First-principles data

Q: What does DFT (PBEsol) give for trigonal CoCu2Ag2 in P3m1, trigonal (at 16 GPa)?
A: The density of states within about 0.2 eV of the Fermi level is 1.016 states/eV per atom, the spin polarisation near the Fermi level is -66.78 % and the largest spin moment on one atom is 1.215 μB.

Q: What does DFT (PBEsol) give for cubic Cd7Sn in Fm-3m, cubic?
A: The density of states within about 0.2 eV of the Fermi level is 0.347 states/eV per atom.

Task: estimate the r2SCAN+SOC result for rhombohedral FePtF6 in R-3, rhombohedral.
Answer: density of states within about 0.2 eV of the Fermi level 0.289 states/eV per atom, largest spin moment on one atom 4.023 μB and largest orbital moment on one atom, in size 0.102 μB

Q: What does r2SCAN meta-GGA give for cubic VF3 in Pm-3m, cubic?
A: The density of states within about 0.2 eV of the Fermi level is 0.748 states/eV per atom, the mean Fermi velocity is 1.897 10⁵ m/s, the spin polarisation near the Fermi level is 100 % and the largest spin moment on one atom is 1.660 μB.

Task: estimate the r2SCAN+D4 result for InP2O4Br in P4/mmm.
Answer: density of states within about 0.2 eV of the Fermi level 0.110 states/eV per atom

Task: estimate the HSE06 hybrid DFT result for tetragonal TiLi in P4/nmm, tetragonal.
Answer: density of states within about 0.2 eV of the Fermi level 0.714 states/eV per atom and mean Fermi velocity 3.365 10⁵ m/s

Q: What does DFT (PBEsol) give for hcp Ba in P63/mmc?
A: The density of states within about 0.2 eV of the Fermi level is 1.532 states/eV per atom, the mean Fermi velocity is 2.747 10⁵ m/s, the shear modulus (Hill average) is 4.51 GPa, the Young's modulus (Hill average) is 11.49 GPa, the elastic constant C11 is 15.08 GPa and the elastic constant C12 is 10.47 GPa.
Measurements on Ba (Im-3m) find a shear modulus of 4.8 GPa. Measurements on Ba (bcc, Im-3m) find a Young's modulus of 12.8 GPa (300 K, annealed).

Task: estimate the MS0 result for tetragonal RuRh4Al5 in P4/mmm, tetragonal.
Answer: density of states within about 0.2 eV of the Fermi level 0.220 states/eV per atom

Q: What does r2SCAN meta-GGA give for hexagonal NbAgAu in P63/mmc, hexagonal?
A: The density of states within about 0.2 eV of the Fermi level is 0.256 states/eV per atom.

Task: estimate the rMS-RPBEl result for tetragonal Ti4Ag in I4/mmm, tetragonal.
Answer: density of states within about 0.2 eV of the Fermi level 1.236 states/eV per atom

Task: estimate the SCAN result for tetragonal Sc2RhZn in P4/mmm, tetragonal.
Answer: density of states within about 0.2 eV of the Fermi level 0.542 states/eV per atom

Q: What does HSE06 hybrid DFT give for V2MoSi in P42/mmc?
A: The density of states within about 0.2 eV of the Fermi level is 0.295 states/eV per atom.

Q: What does r2SCAN meta-GGA give for tetragonal SrHg3Ga in I4mm, tetragonal (+1.5% axial strain in the [100] direction)?
A: The density of states within about 0.2 eV of the Fermi level is 0.418 states/eV per atom, the energy relative to the unstrained cell is 0.633 meV/atom and the uniaxial stress, positive in tension is 0.576 GPa.

Q: What does DFT (PBEsol) give for monoclinic VNi5 in C2/m, monoclinic (+1% axial strain in the [001] direction)?
A: The density of states within about 0.2 eV of the Fermi level is 1.037 states/eV per atom, the energy relative to the unstrained cell is 0.866 meV/atom and the uniaxial stress, positive in tension is 2.549 GPa.

Q: What does rSCAN give for cubic AgZrRuRh in F-43m, cubic (in the MgZrRuRh lattice)?
A: The density of states within about 0.2 eV of the Fermi level is 1.048 states/eV per atom and the mean Fermi velocity is 2.715 10⁵ m/s.

Task: estimate the vdW-DF-cx result for SrCa2LaNi in P4/mmm (-0.75% biaxial strain in the (100) plane).
Answer: density of states within about 0.2 eV of the Fermi level 0.764 states/eV per atom, energy relative to the unstrained cell 0.804 meV/atom and mean in-plane stress, positive in tension -0.494 GPa

Task: estimate the HSE06 hybrid DFT result for tetragonal Hf4NiCu in P4/mmm, tetragonal.
Answer: density of states within about 0.2 eV of the Fermi level 0.513 states/eV per atom, shear modulus (Hill average) 61.86 GPa, Young's modulus (Hill average) 159.6 GPa, elastic constant C11 234.8 GPa, elastic constant C12 56.14 GPa and elastic constant C13 95.30 GPa

Q: What does HSE06 hybrid DFT give for Ti in P6/mmm (-2.4% uniaxial strain along [1-100]) (remark: doubtful: the average over energy may be far from the value at the Fermi level itself, and can even change the other way)?
A: The density of states within about 0.2 eV of the Fermi level is 0.446 states/eV per atom.

Q: What does optB88-vdW give for LaAg5 in P6/mmm?
A: The density of states within about 0.2 eV of the Fermi level is 0.631 states/eV per atom.

Task: estimate the DFT-LDA result for CaPtPb2O6 in Cmmm (at 2.5 GPa) (remark: doubtful).
Answer: density of states within about 0.2 eV of the Fermi level 0.251 states/eV per atom

Q: What does r2SCAN+SOC give for CdCuSb2 in Amm2?
A: The density of states within about 0.2 eV of the Fermi level is 0.324 states/eV per atom and the mean Fermi velocity is 9.990 10⁵ m/s.

Task: estimate the r2SCAN meta-GGA result for TaVIn in Imma.
Answer: density of states within about 0.2 eV of the Fermi level 0.772 states/eV per atom

Q: What does DFT (PBEsol) give for orthorhombic Hf2TaAlC4 in Pmmm, orthorhombic?
A: The density of states within about 0.2 eV of the Fermi level is 0.125 states/eV per atom, the shear modulus (Hill average) is 175.2 GPa, the Young's modulus (Hill average) is 425.3 GPa, the Poisson's ratio (Hill average) is 0.214, the longitudinal speed of sound in a polycrystal is 6.558 km/s and the transverse speed of sound in a polycrystal is 3.957 km/s.

Task: estimate the r2SCAN meta-GGA result for hexagonal InMnO3 in P63/mmc, hexagonal (at 3 GPa).
Answer: density of states within about 0.2 eV of the Fermi level 0.098 states/eV per atom, spin polarisation near the Fermi level 99.97 % and largest spin moment on one atom 3.448 μB
Experiment gives InMnO3 (hexagonal manganite, P63cm) at ambient pressure an ordered moment of 3.25 μB (for Mn, 1.5 K, neutron powder diffraction).

Q: What does r2SCAN+SOC give for orthorhombic La2PdIrIn4 in Amm2, orthorhombic?
A: The density of states within about 0.2 eV of the Fermi level is 0.625 states/eV per atom.

Q: What does rSCAN give for tetragonal Sc3Ru2Al in P4/mmm, tetragonal?
A: The density of states within about 0.2 eV of the Fermi level is 0.481 states/eV per atom.

Task: estimate the DFT-LDA result for trigonal In2Bi2S5 in P-3m1, trigonal (in the In2Bi2Se5 lattice).
Answer: density of states within about 0.2 eV of the Fermi level 0.277 states/eV per atom

Task: estimate the DFT-LDA result for tetragonal TiSi in P4/mmm, tetragonal.
Answer: density of states within about 0.2 eV of the Fermi level 0.510 states/eV per atom and mean Fermi velocity 4.927 10⁵ m/s

Q: What does DFT-LDA give for tetragonal SrPtGe2Si in I4mm, tetragonal?
A: The density of states within about 0.2 eV of the Fermi level is 0.324 states/eV per atom.

Q: What does DFT-LDA give for cubic YCu4Al in F-43m, cubic (in the ScCu4Al lattice)?
A: The density of states within about 0.2 eV of the Fermi level is 0.159 states/eV per atom.

Q: What does DFT (PBEsol) give for orthorhombic Au2HgGeS2Te2 in Fmm2, orthorhombic?
A: The density of states within about 0.2 eV of the Fermi level is 0.143 states/eV per atom.

Task: estimate the DFT (PBEsol) result for cubic RhNiZn2 in Fm-3m, cubic.
Answer: density of states within about 0.2 eV of the Fermi level 0.349 states/eV per atom, mean Fermi velocity 5.458 10⁵ m/s, Drude plasma energy (mean over directions) 5.284 eV and resistivity times mean free path, ρλ (mean over directions) 12.76 10⁻¹⁶ Ω m²